First-principles data

When AgHg2GaS4 [I-4] (no spin) is calculated with r²SCAN+rVV10, the volume per atom is 23.3 Å³ per atom.
When GaCoY [Pnma] is calculated with r²SCAN, the volume per atom is 18.2 Å³ per atom.
When Zn2Pd2Sr [I4/mmm] is calculated with r²SCAN, the calculated density is 7.20 g/cc, the decomposition energy (negative if stable) is 49 meV/atom, the energy of cohesion is 3.14 eV per atom and the total density of states (TDOS) at EF is 0.30 per eV per atom.
We ran r²SCAN+rVV10 on AlCdAsS [R3m] and found that its magnetic moment is 0.00 Bohr magnetons per atom.
We ran r²SCAN on a neutral vacancy on the O sublattice (V_O) in Nb8BaO14 [Pbam] and found that its ΔM_tot per vacancy is 0.00 μB.
We ran r²SCAN on NbCuGe [P4/nmm] and found that its calculated density is 8.61 g/cc, its decomposition energy (negative if stable) is -7 meV/atom, its energy of cohesion is 5.07 eV per atom and its total density of states (TDOS) at EF is 0.18 per eV per atom.
We ran r²SCAN on a (11-1) slab of Ca2Ba3Si2N6 [C2/c] and found that its ionisation energy is 1.94 eV.
We ran r²SCAN on AuBe5-type Ni5Zr [F-43m] and found that its square root of the Fermi-surface average of v_F² is 2.14 10⁵ m/s, its ħω_p,a is 2.67 eV, its plasma frequency for light polarized along b is 2.67 eV and its c-axis plasma frequency is 2.67 eV.
When Mo16Ni31In [Fmm2] (no spin) is calculated with r²SCAN, the volume per atom is 12.2 Å³ per atom.
We ran r²SCAN on SrRh2Al3 [Cmcm] and found that its calculated density is 5.48 g/cc, its decomposition energy (negative if stable) is 41 meV/atom, its energy of cohesion is 4.73 eV per atom and its total density of states (TDOS) at EF is 0.36 per eV per atom.
When Zr5HfN6 [C2/m] is calculated with the RPA on the rivals' mixture (on r²SCAN's orbitals), the energy above the mixture of competing phases (RPA) is 28 meV/atom.
When SnTi3C [Cmcm] is calculated with r²SCAN, the formation energy is -0.71 eV per atom.
When VSrTlO4 [P212121] is calculated with an estimate of Ce³⁺'s light (PBEsol ΔSCF and a learned potential's force constants), the estimated Stokes shift of the Ce³⁺ emission is 0.76 eV and the estimated spectral width of each of the two luminescence bands of trivalent cerium at 300 K is 362 meV.
When BaAuAs [P63/mmc] is calculated with r²SCAN, the shear modulus G is 34 GPa and the modulus of elasticity is 85 GPa.
When the (111) surface of Bi2Ir2O7 [Fd-3m] is calculated with r²SCAN, the r2SCAN molecular adsorption energy of CH4 is -0.29 eV.
When MoAlB MAB phase [Cmcm] is calculated with r²SCAN, the formation energy is -0.49 eV per atom. In the lab, it shows a formation enthalpy of -132 kJ/mol (layered orthorhombic MoAlB, ceramic, 298 K, thermal analysis and calorimetry with literature data for MoB and Al).
When a (100) slab of GaIrLa2 [P21/m] is calculated with r²SCAN, the WF is 3.05 eV.
We ran r²SCAN+rVV10 on silicon disulfide [P21/c] and found that its bulk modulus B0 is 16 GPa.
When the (103) surface of Nd3SbSe2 [Immm] is calculated with r²SCAN, the WF is 3.00 eV.
When CdCu2GeSe3S [Cm] is calculated with HSE06, the calculated lowest direct bandgap is 1.06 eV and the calculated band gap in the presence of spin-orbit coupling is 1.01 eV.
We ran r²SCAN on the (111) surface of HfNiRh2 [P4/mmm] and found that its WF is 4.52 eV.
When AgHgBr3 [C2/m] is calculated with r²SCAN+D4, the calculated density is 6.00 g/cc and the decomposition energy (negative if stable) is 28 meV/atom.
We ran r²SCAN on NbYN2 [Pnma] and found that its volume per atom is 12.6 Å³ per atom.
When CrMnSb2 [P-3m1] is calculated with r²SCAN, the volume per atom is 21.7 Å³ per atom.